Q: What does PBEsol give for CaTaTe3 (P63/mmc) (on the lattice of SrTaTe3)?
A: The average nearest-neighbor distance ⟨dNN⟩ is 2.966 Å and the mean distance between the calcium site and the 12 closest atoms is 3.713 Å.

Q: What does PBE give for trigonal Al₂Ga₄N₅P (P3m1) (-1.2% (0001) biaxial strain)?
A: The calculated band gap is 0.0 eV.

Q: What does PBE give for cubic CaCdCo₄O₈ (calcium cadmium cobalt oxide) (F4̄3m) (P = 5 GPa)?
A: The conduction-band effective mass is 0.91 mₑ.

Experimentally, MgTiO3 (R-3) has a volume of 10.25 Å³/atom (diffraction).
Q: What does SevenNet-0 (machine-learned potential) give for rhombohedral magnesium titanium trioxide (R3̄c)?
A: The volume is 11 Å³/atom.

Q: What does LAK give for hexagonal BaPbV₂Se₆ (barium lead vanadium selenide) (P6̄m2) (P = 6 GPa)?
A: The calculated band gap is 0.0 eV.

Q: What does PBE give for orthorhombic ordered Ta₀.₂₅Nb₀.₇₅N (Pmm2) (P = 1.5 GPa)?
A: The lattice parameter a is 2.908 Å, the cell length b is 2.907 Å, the c-axis length is 10.30 Å, the density ρ is 9.829 g/cc, the average nearest-neighbor distance ⟨dNN⟩ is 2.222 Å and the mean distance between the nitrogen site and the 6 closest atoms is 2.236 Å.

Measurements on unstrained CrSBr (FeOCl-type layered, Pmmn) find a band gap of 1.54 eV (scanning tunnelling spectroscopy).
Q: What does rev-vdW-DF2 give for orthorhombic chromium thiobromide (Pmmn) (uniaxial strain ε = +0.8% along [001])?
A: The calculated band gap is 0.3 eV.

Q: What does PBEsol give for tetragonal Fe-Co-Pt-Ni compound Fe₅Co₂PtNi₂ (P4/mmm)?
A: The net magnetization is 1.9 Bohr magnetons per atom.

Q: What does r2SCAN give for rhombohedral HfAlC₂ (hafnium aluminum carbide) (R3̄m)?
A: The density ρ is 8.511 g/cc, the average nearest-neighbor distance ⟨dNN⟩ is 2.225 Å, the lattice parameter a is 3.215 Å, the c-axis length is 15.00 Å and the mean distance between the aluminum site and the 6 closest atoms is 2.212 Å.

Q: What does PBEsol give for orthorhombic ordered Hf₀.₅Zr₀.₅O₂ (Cmmm) (-3% (001) biaxial strain)?
A: The longest center-to-vertex distance in the O coordination polyhedron is 2.088 Å and the strain perpendicular to the (001) plane is 2.156 %.

Q: What does PBE give for orthorhombic Sn₂GeC (Pmm2)?
A: The calculated band gap is 0.0 eV.

Q: What does PBE+U give for monoclinic VSr₂OF₆ (Cc)?
A: The ΔHf is -3.7 eV atom⁻¹.

Task: estimate the AM05 result for monoclinic ordered In₀.₅Sc₀.₂₅Al₀.₂₅N (Cm) (uniaxial strain ε = -1% along [100]).
Answer: hole effective mass (harmonic mean over directions) 1.294 mₑ, E_strain 0.789 meV per atom and stress along the uniaxial loading direction (positive for tension) -1.676 GPa

Q: What does r2SCAN+rVV10 give for trigonal ordered Ge₀.₂₅Si₀.₇₅O₂ (P3m1)?
A: The volume is 18 Å³/atom.

Task: estimate the r2SCAN result for θ-Ga₂Cu.
Answer: near-Fermi-level density of states (DOS, window half-width ≈ 0.2 eV) 0.250 states/eV per atom and average Fermi velocity 11.63 10⁵ m/s

Q: What does PBEsol give for cubic Mg₄VN₄ (magnesium vanadium nitride) (P4̄3m) (-2.4% (001) biaxial strain)?
A: The density ρ is 3.218 g/cc, the average nearest-neighbor distance ⟨dNN⟩ is 2.021 Å, the min. N–1NN distance is 1.971 Å, the longest center-to-vertex distance in the N coordination polyhedron is 2.121 Å and the strain perpendicular to the (001) plane is 1.483 %.

Task: estimate the PBE result for hexagonal WSiC₂ (P6₃mc).
Answer: volume 12 Å³/atom

Q: What does PBE give for orthorhombic Ag-Au-Bi compound AgAuBi₂ (Immm) (in the AgInBi₂ lattice)?
A: The near-Fermi-level density of states (DOS, window half-width ≈ 0.2 eV) is 0.491 states/eV per atom and the average Fermi velocity is 7.541 10⁵ m/s.

Q: What does LDA give for orthorhombic HgInGaSe₄ (mercury indium gallium selenide) (Aem2) (P = 1 GPa)?
A: The volume is 25 Å³/atom.

When unstrained CaMg2Sb2 (P-3m1) is measured, the volume is 28.51 Å³/atom (diffraction).
Q: What does PBEsol give for trigonal CaMg₂Sb₂ (calcium magnesium antimonide) (P3̄m1) (+1.5% (0001) biaxial strain)?
A: The volume is 28 Å³/atom.

Q: What does r2SCAN+D3(BJ) give for In3Ga5Se6S2 (P3m1) (-1% biaxial strain in the (0001) plane)?
A: The strain perpendicular to the (0001) plane is 0.594 %.

Task: estimate the GFN1-xTB (tight binding) result for cubic Si₇C (P4̄3m) (+1.6% (111) biaxial strain).
Answer: calculated band gap 0.0 eV

Task: estimate the SCAN result for orthorhombic Y-Hf-Ta compound YHf₂Ta (Pmm2) (-2.4% (001) biaxial strain).
Answer: near-Fermi-level density of states (DOS, window half-width ≈ 0.2 eV) 0.987 states/eV per atom

Q: What does PBE+D3 give for orthorhombic ordered Cd₀.₂₅Zn₀.₇₅Se₀.₁₂₅S₀.₆₂₅Te₀.₂₅ (Cmm2) (+2% (001) biaxial strain)?
A: The conduction-band effective mass is 0.12 mₑ.